With HSE06, we obtain for ordered Ba₀.₅Sr₀.₅MoO₄ (space group I-4) an atomic volume of 15.8 Å³/atom.
With r2SCAN, we obtain for MgNi₃ (space group Pm-3m) an atomic volume of 11.7 Å³/atom.
With r2SCAN, we obtain for U₄BC₃ (space group C2/m) an atomic volume of 15.5 Å³/atom.
Calculations on SrLaTiMoO₆ (space group I-4) with r2SCAN yield an atomic volume of 12.5 Å³/atom.
When Na3In(PO4)2 (P21/m) is measured, the volume is 11.85 Å³/atom (diffraction). Calculations on Na₃In(PO₄)₂ (space group C2/m) with r2SCAN yield an atomic volume of 11.8 Å³/atom.
As measured, MnCrO4 (Cmcm) has a volume of 12.84 Å³/atom (298 K, diffraction). With r²SCAN+U, we obtain for MnCrO4 (space group P2/c) an atomic volume of 10.3 Å³/atom.
Calculations on Na₂SnO₃ (space group C2/c) with r²SCAN+rVV10 yield an atomic volume of 11.9 Å³/atom.
Calculations on LiUOsO₆ (space group R3) with r²SCAN+U yield an atomic volume of 12.4 Å³/atom.
Calculations on Au₂MnAl (space group Fm-3m) with PBE yield an atomic volume of 16.3 Å³/atom.
Calculations on V₂MoTc₂Cl₁₅ (space group C2) with r²SCAN+rVV10 yield an atomic volume of 22.2 Å³/atom.
Measurements on SbF3 (Ama2) find a volume of 16.76 Å³/atom (diffraction). Calculations on SbF3 (space group R-3) with HSE06+D3 yield an atomic volume of 17.1 Å³/atom.
Calculations on LiMgNi₂H₆ (space group P4/mmm) with r2SCAN yield an atomic volume of 7.0 Å³/atom.
With r2SCAN, we obtain for LaZnNTe (space group P4/nmm) an atomic volume of 24.3 Å³/atom.
In the lab, SbSeI (Pnma) shows a volume of 31.15 Å³/atom (diffraction). Calculations on SbSeI (space group C2/m) with r²SCAN+rVV10 yield an atomic volume of 32.2 Å³/atom.
With r2SCAN, we obtain for TaFeSi (space group P-62m) an atomic volume of 13.6 Å³/atom.
Calculations on ZnNiO₂ (space group R-3m) with r²SCAN+U yield an atomic volume of 9.4 Å³/atom.